First-principles data

At the SevenNet-l3i5 (machine-learned potential) level, Co7Ru [P-6m2] shows a volume per atom of 11.2 Å³ per atom.

At the MACE-MPA-0 (machine-learned potential) level, GaIn6As2Sb5 [R3m] shows a volume per atom of 33.5 Å³ per atom.

According to DFT-r2SCAN, Sn8GaTlZn6Ba4 [I-42m] has a volume per atom of 26.6 Å³ per atom.

According to DFT-HSE06, AgCsO2 [Pmmm] has a volume per atom of 19.9 Å³ per atom.

At the BEEF-vdW level, Al3P2As [C2/m] (Immm ordered phase) shows a volume per atom of 17.0 Å³ per atom.

At the PET-OMat-S (machine-learned potential) level, Rh4ScHf5 [P4/mmm] shows a volume per atom of 18.5 Å³ per atom.

At the PET-OMat-S (machine-learned potential) level, InAl2Ru12 [I4/m] shows a volume per atom of 14.3 Å³ per atom.

According to DFT (LDA), RhNaCs2F6 [Fm-3m] has a volume per atom of 15.3 Å³ per atom.

According to EAM (force field), Ta2Pt9Ni [P4/mmm] has a volume per atom of 15.2 Å³ per atom.

According to DFT-r2SCAN, GaNiZr4 [P4/mcc] (6 GPa) has a volume per atom of 18.5 Å³ per atom.

At the DFT-PBEsol level, ordered W0.75Mo0.25O3 [Pmmm] ((010) in-plane biaxial strain of +0.8%) shows a volume per atom of 13.9 Å³ per atom.

At the DFT-PBEsol level, IrRuNb2O8 [Imm2] ((001) in-plane biaxial strain of +1%) shows a volume per atom of 11.2 Å³ per atom.

At the DFT-HSE06 level, ordered GaAsSe1.5Te1.5 [P2/m] (+0.5% strain applied along the [010] axis) shows a volume per atom of 26.1 Å³ per atom.

According to DFT-PBEsol, PbAuDy [F-43m] has a volume per atom of 25.9 Å³ per atom. When it is measured, the volume is 25.38 Å³/atom (diffraction).

At the DFT-PBEsol level, Cd4MgLi3 [P-4m2] shows a volume per atom of 18.5 Å³ per atom.

At the DFT-r2SCAN level, TaMoAuAl5 [Pmm2] shows a volume per atom of 15.5 Å³ per atom.